{"compound": "W2SeTe3", "space_group": "P3m1", "system": "-0.8% biaxial strain in the (0001) plane", "method": "PBE+D3(BJ)", "(0001) out-of-plane strain [%]": 0.349}
{"compound": "Ca10As5ClBr4", "space_group": "R-3m", "method": "GGA-PBEsol", "volume [A^3/atom]": 27}
{"compound": "trigonal Ni2Al", "space_group": "P-3m1", "method": "EAM (force field)", "volume [A^3/atom]": 11}
{"compound": "rutile GeO2", "space_group": "P42/mnm", "method": "WC", "calculated band gap Eg [eV]": 1.1, "experiment": "band gap = 4.68 eV (rutile)"}
{"compound": "tetragonal Li2FeTe2", "space_group": "P-4m2", "system": "+1% biaxial strain in the (001) plane, other dimensions held", "method": "GGA-PBE", "remark": "not the ground state", "calculated band gap Eg [eV]": 0.0}
{"compound": "rhombohedral WMn", "space_group": "R-3m", "method": "GGA-PBE", "remark": "not the ground state; doubtful: it includes the strain energy of another functional's geometry", "energy per atom referenced to the Cmmm structure [meV per atom]": 247.3}
{"compound": "In2Al4N5Sb", "space_group": "P3m1", "system": "-2% biaxial strain in the (0001) plane", "method": "rev-vdW-DF2", "volume [A^3/atom]": 14}
{"compound": "Nb4VC5", "space_group": "R-3m", "system": "at 6 GPa", "method": "r²SCAN", "volume [A^3/atom]": 11}
{"compound": "tetragonal In4P2AsSb", "space_group": "P-4m2", "system": "at 4 GPa", "method": "MACE-MPA-0 (machine-learned potential)", "volume [A^3/atom]": 28}
{"compound": "beta-Si3N4", "space_group": "P63/m", "system": "+1.2% biaxial strain in the (0001) plane", "method": "GGA-PBEsol", "strain energy Es [meV per atom]": 4.989, "mean in-plane stress σ∥ (positive = tensile) [GPa]": 6.464}
{"compound": "rhombohedral SnSiGe2", "space_group": "R3m", "method": "PET-OMAD-S (machine-learned potential)", "volume [A^3/atom]": 25}
{"compound": "W4S3Se5", "space_group": "P3m1", "system": "+1% biaxial strain in the (0001) plane", "method": "PBE+D3(BJ)", "calculated band gap Eg [eV]": 0.6}
{"compound": "rhombohedral BiSb3SeTe5", "space_group": "R3m", "system": "+2.25% shear strain between [100] and [010]", "method": "PBE+D4", "remark": "doubtful: the gap is so narrow that the bands may be crossed or inverted", "calculated band gap Eg [eV]": 0.1}
{"compound": "defect chalcopyrite HgGa2Se4", "space_group": "I-4", "method": "PET-OMAD-S (machine-learned potential)", "volume [A^3/atom]": 25}
{"compound": "rhombohedral AgAsO3", "space_group": "R3m", "method": "GGA-PBE", "remark": "doubtful: it relaxed to a cell whose proportions differ from the given one's by over 8%", "directionally averaged hole effective mass (harmonic mean) [m_0]": 6.780}
{"compound": "WS3", "space_group": "P4/ncc", "system": "at 6 GPa", "method": "GGA-PBEsol", "cell parameter a [Å]": 5.864, "cell parameter along the c axis [Å]": 9.251, "ρ [g/cc]": 5.848, "mean distance to the closest neighbouring atom [Å]": 2.168, "d_min(S–first shell) [Å]": 2.167, "longest S–neighbour distance in the first coordination sphere [Å]": 2.317}
{"compound": "orthorhombic GaAl2Sb3", "space_group": "Imm2", "method": "GGA-PBE", "remark": "without LO-TO splitting", "top zone-centre optical mode [cm⁻¹]": 304}
{"compound": "orthorhombic BiSeBr", "space_group": "Pnma", "method": "HSE06@PBE", "remark": "doubtful: the k-points may have missed a band edge, or a crossing of bands", "calculated band gap Eg [eV]": 2.0, "experiment": "optical gap = 1.54 eV (light polarised E perpendicular to c)"}
{"compound": "rhombohedral GeSi7C8", "space_group": "R3m", "method": "GFN1-xTB (tight binding)", "directionally averaged hole effective mass (harmonic mean) [m_0]": 0.970}
{"compound": "fluorite-type SnO2", "method": "HSE", "calculated band gap Eg [eV]": 1.6, "experiment": "SnO2 (P42/mnm): band gap = 3.6 eV (300 K, optical)"}
{"compound": "stannite CuZn2InSe4", "system": "at 0.5 GPa", "method": "GGA-PBEsol", "remark": "doubtful: the gap is so narrow that the bands may be crossed or inverted", "calculated band gap Eg [eV]": 0.1}
{"compound": "trigonal MnVAs2", "space_group": "P-3m1", "method": "PET-OMat-S (machine-learned potential)", "remark": "without LO-TO splitting", "top zone-centre optical mode [cm⁻¹]": 268}
{"compound": "monoclinic AgGaSSe", "space_group": "Cc", "method": "GGA-PBEsol", "volume [A^3/atom]": 23}
{"compound": "trigonal NbSiC2", "space_group": "P3m1", "system": "P3m1 order with 25% unlike pairs", "method": "GGA-PBEsol", "ρ [g/cc]": 4.978, "mean distance to the closest neighbouring atom [Å]": 1.958, "cell parameter a [Å]": 3.192, "cell parameter along the c axis [Å]": 21.93}
{"compound": "hexagonal BeSc2P2Se", "space_group": "P-6m2", "method": "GGA-PBEsol", "formation energy per atom [eV atom⁻¹]": -0.9}
{"compound": "Sb", "space_group": "Im-3m", "method": "GGA-PBE", "volume [A^3/atom]": 28, "experiment": "Sb (R-3m): volume = 30.21 Å³/atom (299 K, diffraction)"}
{"compound": "hexagonal Ta2RuN3", "space_group": "P-62m", "method": "GGA-PBE", "calculated band gap Eg [eV]": 0.0}
{"compound": "monoclinic Pt2PdNiSi4", "space_group": "Pm", "method": "GGA-PBEsol", "d_min(Si–first shell) [Å]": 2.343, "longest Si–neighbour distance in the first coordination sphere [Å]": 2.705}
{"compound": "rhombohedral AuAlS2", "space_group": "R3m", "method": "GGA-PBE", "density of states within about 0.2 eV of the Fermi energy [states/eV per atom]": 0.141}
{"compound": "monoclinic CdZn3O4", "space_group": "Pm", "system": "-3% biaxial strain in the (001) plane", "method": "BLYP", "strain energy Es [meV per atom]": 12.08, "mean in-plane stress σ∥ (positive = tensile) [GPa]": -4.645}
{"compound": "monoclinic Ga4PSb3", "space_group": "Cm", "method": "GGA-PBEsol", "formation energy per atom [eV atom⁻¹]": -0.1}
{"compound": "Hf2Sn2TeS3Se4", "system": "sheet", "method": "HSE06@PBE", "calculated band gap Eg [eV]": 0.5}